Simulation summary

half-Heusler ZrPdSn, (110) face, 4.5 Å film by PBEsol -> E$_{vac}$ − E$_{CBM}$ 3.95 eV
Al3PAsSb (Cm), (010) surface, 4.1 Å film by revPBE -> E$_{vac}$ − E$_{CBM}$ 3.45 eV
GaAl2Sb3 (Imm2), (010) surface, 13.2 Å film by PBE -> E$_{vac}$ − E$_{CBM}$ 4.16 eV
GaAlN2 (Pmc21), (010) surface, 16.3 Å film by PBE0@PBE -> E$_{vac}$ − E$_{CBM}$ 2.75 eV
Cd5S3Se2 (R3m), (11-20) surface, 6.4 Å film by PBE -> E$_{vac}$ − E$_{CBM}$ 4.18 eV
monoclinic HfO2 (P21/c), (010) surface, 10.3 Å film by HSE06@PBE -> E$_{vac}$ − E$_{CBM}$ 1.57 eV [experiment: HfO2 (phase not stated): electron affinity = 2.5 eV]
LiGaSe2 (I-42d), (110) surface, 10.4 Å film by HSE06@PBE -> E$_{vac}$ − E$_{CBM}$ 3.32 eV
Ga$_{2}$AlAsSb$_{2}$, (010)-cut slab, about 9 Å thick ({100} on the underlying tetragonal axes) by HSE06@PBE -> E$_{vac}$ − E$_{CBM}$ 3.66 eV
stishovite (silica) (P4$_{2}$/mnm), (100) face, 6.4 Å film by RPBE -> E$_{vac}$ − E$_{CBM}$ 3.99 eV [experiment: SiO2 (phase not stated): electron affinity = 0.9 eV]
orthorhombic tantalum pentoxide (Cmmm), (010) face, 13.1 Å film by PBE+rVV10L -> E$_{vac}$ − E$_{CBM}$ 4.67 eV [experiment: Ta2O5 (phase not stated): electron affinity = 3.3 eV]
zinc-blende ZnS (F$\bar{4}$3m), (110) face, 7.7 Å film by r2SCAN -> E$_{vac}$ − E$_{CBM}$ 3.45 eV [experiment: electron affinity = 3.8 eV ((110) face, photoemission ionisation energy minus band gap)]
W$_{2}$MoS$_{4}$Se$_{2}$, 2D sheet by PBEsol+U -> E$_{vac}$ − E$_{CBM}$ 3.98 eV
monoclinic ScAlGaN$_{3}$ (C2/c), (010) face, 9.3 Å film by PBE -> E$_{vac}$ − E$_{CBM}$ 2.68 eV
LaH3 (Fm-3m), (110) surface, 11.7 Å film by r2SCAN -> E$_{vac}$ − E$_{CBM}$ 1.64 eV
Ga2PSb (Pmn21), (100) surface, 8.3 Å film by PBE -> E$_{vac}$ − E$_{CBM}$ 3.83 eV
hexagonal barium chloride (P$\bar{6}$2m), (10$\bar{1}$0) face, 13.9 Å film by HSE06@PBE -> E$_{vac}$ − E$_{CBM}$ 1.77 eV
rhombohedral In$_{2}$SeS (R3m), 2D sheet, 4 layers by RPBE+D3 (remark: doubtful) -> E$_{vac}$ − E$_{CBM}$ 5.03 eV
zinc-blende cadmium telluride (F$\bar{4}$3m), (110) face, 7.0 Å film by PBE -> E$_{vac}$ − E$_{CBM}$ 3.83 eV [experiment: CdTe (F-43m): electron affinity = 4.28 eV (p-type)]
monoclinic Sb$_{4}$Se$_{3}$Te$_{3}$ (C2/m), (010) face, 8.3 Å film by HSEsol -> E$_{vac}$ − E$_{CBM}$ 4.08 eV
orthorhombic BaAg$_{2}$SnS$_{4}$ (I222), (010) face, 7.1 Å film by LDA -> E$_{vac}$ − E$_{CBM}$ 4.35 eV
monoclinic WMoS$_{2}$Se$_{2}$ (Pm), 2D sheet, 1 layer by PBE+D3(BJ) -> E$_{vac}$ − E$_{CBM}$ 3.88 eV
orthorhombic GeSnO$_{4}$ (Cmmm), (010) face, 6.6 Å film by PBE+D3(BJ) -> E$_{vac}$ − E$_{CBM}$ 6.18 eV
rhombohedral Bi$_{2}$Te$_{2}$Se (R3m), 2D sheet, 1 layer by RPBE+D3 (remark: doubtful) -> E$_{vac}$ − E$_{CBM}$ 4.20 eV
hexagonal Tl$_{3}$Cl$_{2}$I (P$\bar{6}$m2), (11$\bar{2}$0) face, 4.6 Å film by PBE -> E$_{vac}$ − E$_{CBM}$ 2.58 eV
CsGaS$_{2}$-mC16, (001) face, 5.5 Å film by PBEsol -> E$_{vac}$ − E$_{CBM}$ 1.65 eV
tetragonal GeSiO$_{4}$ (I4$_{1}$md), (110) face, 8.6 Å film by LDA -> E$_{vac}$ − E$_{CBM}$ 5.81 eV
orthorhombic Zn$_{5}$Se$_{3}$Te$_{2}$ (Imm2), (100) face, 4.1 Å film by HSE06@PBE -> E$_{vac}$ − E$_{CBM}$ 2.90 eV
2H-tungsten ditelluride, 2D sheet, 1 layer by rev-vdW-DF2 -> E$_{vac}$ − E$_{CBM}$ 3.79 eV
Al3NP2 (P3m1), (11-20) surface, 5.4 Å film by PBE+D3(BJ) -> E$_{vac}$ − E$_{CBM}$ 4.77 eV
trigonal GeSi$_{2}$ (P3m1), (11$\bar{2}$0) face, 3.9 Å film, hydrogen-capped by PBEsol -> E$_{vac}$ − E$_{CBM}$ 2.95 eV
rhombohedral MgHgTe$_{2}$ (R3m), (11$\bar{2}$0) face, 6.9 Å film by PBEsol -> E$_{vac}$ − E$_{CBM}$ 3.98 eV
trigonal Al$_{2}$NP (P3m1), (11$\bar{2}$0) face, 8.6 Å film by PBE -> E$_{vac}$ − E$_{CBM}$ 3.89 eV